Compound, Space group, System, Method, Remark, Result, experiment
B19 PtMo, -, -, MEAM (force field), -, average volume per atom 14.8 Å3/atom, -
Pb3Sn2SeSTe3, C2, -, MACE-MPA-0 (machine-learned potential), -, average volume per atom 31.9 Å3/atom, -
rhombohedral boron nitride, -, "atomically thin sheet, 4 ML", rev-vdW-DF2, -, computed minimum direct band gap 4.213 eV, "BN (hexagonal (h-BN), P63/mmc): smallest direct gap 6.45 eV (film, doped, 300 K, photocurrent excitation spectroscopy)"
Ta4ZrC5, C2/m, "(100) surface plane, 18.3 Å slab", PBE, doubtful: it includes the strain energy of another functional's geometry, γ_surf 3.59 J m⁻², -